{"compound": "AgBiTe2", "space_group": "P63mc", "method": "r²SCAN+rVV10", "ΔH_f [eV atom⁻¹]": -0.17}
{"compound": "HfBF", "space_group": "P-3m1", "method": "r²SCAN+rVV10", "volume per atom [Å3/atom]": 11.6}
{"compound": "LiMnO2", "space_group": "Cm", "method": "r²SCAN+U+rVV10", "max. atomic moment [Bohr magnetons]": 3.27, "spontaneous magnetization [T]": 0.00, "ferromagnetic stabilization energy relative to the lowest competing magnetic order [meV per magnetic atom]": -48, "observed": "LiMnO2 (Pmmn): ordered moment = 3.69 μB (for Mn, at 11 K, by neutron diffraction, on a powder)"}
{"compound": "LuBiO2I2", "space_group": "P4mm", "method": "r²SCAN+rVV10", "magnetic moment per atom [μB/atom]": 0.00}
{"compound": "Cs2RbCrO4", "space_group": "P21", "method": "r²SCAN+U", "remark": "the magnetic order is undecided", "magnetic moment per atom [μB/atom]": 0.12}
{"compound": "HgF3", "space_group": "Pm-3m", "method": "DFT (PBE)", "magnetic moment per atom [μB/atom]": 0.00}
{"compound": "Ag2TiBr2F4", "space_group": "I4/mmm", "system": "spin-unpolarized", "method": "r²SCAN+rVV10", "volume per atom [Å3/atom]": 19.1}
{"compound": "YZnGa", "space_group": "P-6m2", "method": "DFT (r2SCAN)", "ΔH_f [eV atom⁻¹]": -0.66}
{"compound": "SrEuS2", "space_group": "P4/mmm", "method": "r²SCAN+rVV10", "remark": "the magnetic order is undecided", "max. atomic moment [Bohr magnetons]": 6.80, "spontaneous magnetization [T]": 0.78, "magnitude of the spin polarisation of the Fermi-level density of states [%]": 97, "ferromagnetic stabilization energy relative to the lowest competing magnetic order [meV per magnetic atom]": 4}
{"compound": "ScTaVB6", "space_group": "P6mm", "method": "DFT (r2SCAN)", "volume per atom [Å3/atom]": 8.9}
{"compound": "KAgNiF6", "space_group": "F-43m", "method": "DFT (r2SCAN)", "theoretical direct gap E_g^dir [eV]": 1.07}
{"compound": "LaCuOTe", "space_group": "P4/nmm", "method": "DFT (r2SCAN)", "calculated density [g/cc]": 7.02, "energy above the lowest-energy combination of other phases [meV/atom]": 3, "cohesive energy (E_coh) [eV atom⁻¹]": 5.32}
{"compound": "LiEu3N2", "space_group": "R-3m", "method": "DFT (r2SCAN)", "volume per atom [Å3/atom]": 22.4}
{"compound": "K3Bi2O2F5", "space_group": "I4/mmm", "method": "DD-r²SCANH with spin-orbit coupling", "theoretical bandgap [eV]": 6.23}
{"compound": "CaAgP", "space_group": "Pnma", "system": "gap: HSE06, wavelength: 589, thickness: 500", "method": "an independent-particle absorption spectrum (r²SCAN, shifted to HSE06's gap)", "theoretical offset of the absorption edge above E_g [eV]": 0.53, "polarization anisotropy of the absorption onset [eV]": 0.78, "α(589 nm) [per μm]": 10.12, "theoretical maximum solar cell efficiency for a film 500 nm thick [%]": 21.7}
{"compound": "LuNbCo2Sb2", "space_group": "I-42d", "method": "DFT (PBE)", "calculated density [g/cc]": 9.26, "cohesive energy (E_coh) [eV atom⁻¹]": 5.01}